DFT results

optB88-vdW predicts that Nb2TaC3 (P4/nmm, tetragonal) has an electronic density of states near the Fermi level (within about 0.4 eV) of 0.340 states/eV per atom.
r2SCAN+SOC predicts that Si at the C position (site 4 of 4) in TiTa2C3 (P-3m1, trigonal) (sublattice concentration 1/24) has an electronic density of states near the Fermi level (within about 0.4 eV) of 0.288 states/eV per atom.
PBEsol gives Fe at the Ni position in cubic Laves phase Ni2Np (doped with 25% iron) (remark: doubtful) an electronic density of states near the Fermi level (within about 0.4 eV) of 1.912 states/eV per atom, a degree of spin polarisation around E_F of 50.22 %, a total spin magnetic moment of the cell of 5.391 Bohr magnetons and a maximum local spin moment of 2.825 Bohr magnetons.
v2-sregTM gives Pt at the Co position in NiCoZr2Sb2 (Fdd2, orthorhombic) (sublattice concentration 1/4) an electronic density of states near the Fermi level (within about 0.4 eV) of 0.519 states/eV per atom.
LDA gives TiCu2Al3 (Pm) an electronic density of states near the Fermi level (within about 0.4 eV) of 0.421 states/eV per atom.
r2SCAN gives the neutral C interstitial in AlIr5Mg2B2 (P4/mbm, tetragonal) (40-atom supercell) an electronic density of states near the Fermi level (within about 0.4 eV) of 0.208 states/eV per atom.
r2SCAN+SOC gives Zn3Pd2Sc (P6/mmm, hexagonal) an electronic density of states near the Fermi level (within about 0.4 eV) of 0.517 states/eV per atom.
GAM gives Pb at the Ga position in GaZn2Ir4Mg (P4/mmm, tetragonal) (sublattice concentration 1/4) an electronic density of states near the Fermi level (within about 0.4 eV) of 0.536 states/eV per atom.
HSE06 predicts that AlB2-type NbB2 (P6/mmm) has an electronic density of states near the Fermi level (within about 0.4 eV) of 0.286 states/eV per atom.
HSE06 gives Lu at the Ba position (next to 12 Ba) in SrBa3 (P-6m2, hexagonal) (sublattice concentration 1/27) an electronic density of states near the Fermi level (within about 0.4 eV) of 1.477 states/eV per atom.
rMS-RPBEl predicts that TaVC2 (P3, trigonal) has an electronic density of states near the Fermi level (within about 0.4 eV) of 0.458 states/eV per atom.
HSE06 gives Pb at the W position in D019 Ir3W (sublattice concentration 1/6) an electronic density of states near the Fermi level (within about 0.4 eV) of 0.370 states/eV per atom.
LDA gives a neutral In-on-Co antisite in CoCuIn2 (P6/mmm) (36-atom cell) an electronic density of states near the Fermi level (within about 0.4 eV) of 0.673 states/eV per atom, a degree of spin polarisation around E_F of -45.37 %, a total spin magnetic moment of the cell of 6.476 Bohr magnetons and a maximum local spin moment of 0.904 Bohr magnetons.
r2SCAN+rVV10 predicts that Rh at the Co position in CoIr2Mo (Cmcm, orthorhombic) (sublattice concentration 1/8) has an electronic density of states near the Fermi level (within about 0.4 eV) of 0.788 states/eV per atom.
LDA gives D019 Fe3Ge (P63/mmc) an electronic density of states near the Fermi level (within about 0.4 eV) of 1.016 states/eV per atom, a degree of spin polarisation around E_F of -27.58 % and a maximum local spin moment of 2.055 Bohr magnetons. Experiment gives it an ordered moment of 2 μB (hexagonal kagome, Mn3Sn type, for Fe).
HSEsol predicts that Hf5Si3 (P63/mcm) has an electronic density of states near the Fermi level (within about 0.4 eV) of 0.354 states/eV per atom.
r2SCAN+rVV10 predicts that BiPt12Mg3 (P4/mmm, tetragonal) has an electronic density of states near the Fermi level (within about 0.4 eV) of 0.640 states/eV per atom.
HSE06 predicts that Zr5S8 (R-3m) has an electronic density of states near the Fermi level (within about 0.4 eV) of 0.274 states/eV per atom.
r2SCAN+SOC predicts that I at the Se position (site 1 of 2) in Pt2TiS2Se4 (P-3m1, trigonal) (sublattice concentration 1/16) has an electronic density of states near the Fermi level (within about 0.4 eV) of 0.399 states/eV per atom.
PBEsol gives Nb substituting for Ta in HfZrTaS6 (P3m1) (1 in 4) an electronic density of states near the Fermi level (within about 0.4 eV) of 0.272 states/eV per atom.
HSE06 predicts that Zn8Pd4Y (C2/m, monoclinic) has an electronic density of states near the Fermi level (within about 0.4 eV) of 0.368 states/eV per atom.
LDA predicts that Cl substituting for F (site 1 of 6) in PdAgF6 (P-1) (1 in 36) (remark: doubtful: the average over energy may be far from the value at the Fermi level itself, and can even change the other way) has an electronic density of states near the Fermi level (within about 0.4 eV) of 0.597 states/eV per atom.
r2SCAN predicts that TiPdGe (P31m) has an electronic density of states near the Fermi level (within about 0.4 eV) of 0.580 states/eV per atom.
PBEsol predicts that MnPd6Ni (P4/mmm) has an electronic density of states near the Fermi level (within about 0.4 eV) of 1.330 states/eV per atom, a degree of spin polarisation around E_F of -18.19 % and a maximum local spin moment of 3.900 Bohr magnetons.
HSE06 gives a neutral Al vacancy (next to 2 Al, 2 As and 4 P) in Al2PAs (C2/m) (32-atom cell) (remark: doubtful) an electronic density of states near the Fermi level (within about 0.4 eV) of 0.278 states/eV per atom.
BLYP gives Cu substituting for Pd (8-fold site) in Ti3Pd4 (R-3) (1 in 16) an electronic density of states near the Fermi level (within about 0.4 eV) of 1.139 states/eV per atom.
HSE06 predicts that a neutral Ta-on-Ti antisite in TiTaNb2C3 (R3m) (28-atom cell) has an electronic density of states near the Fermi level (within about 0.4 eV) of 0.342 states/eV per atom.
vdW-DF-cx gives Cs at the Ba position in Cu2RhBa (R3m, rhombohedral) (sublattice concentration 1/8) an electronic density of states near the Fermi level (within about 0.4 eV) of 0.555 states/eV per atom.
PBEsol predicts that Re8ZrHf3 (P3m1, trigonal) has an electronic density of states near the Fermi level (within about 0.4 eV) of 0.877 states/eV per atom and a ΔH_mix relative to HfRe2 (P63/mmc) and ZrRe2 (P63/mmc) of -0.152 meV atom⁻¹.
r2SCAN gives In at the Al position (next to 1 Au and 3 Ge) in Al4AuCaGe2 (R-3m, rhombohedral) (sublattice concentration 1/16) an electronic density of states near the Fermi level (within about 0.4 eV) of 0.183 states/eV per atom.
HISS gives Sb at the Bi position in BiZnTi6 (P-6m2, hexagonal) (sublattice concentration 1/6) an electronic density of states near the Fermi level (within about 0.4 eV) of 0.630 states/eV per atom.
PBEsol gives a neutral vacant Pt site (next to 2 Fe, 6 Ni and 4 Pt) in Ni5Pt6Fe (Cmmm, orthorhombic) (36-atom supercell) an electronic density of states near the Fermi level (within about 0.4 eV) of 1.304 states/eV per atom, a degree of spin polarisation around E_F of -27.09 %, a total spin magnetic moment of the cell of 24.36 Bohr magnetons and a maximum local spin moment of 3.094 Bohr magnetons.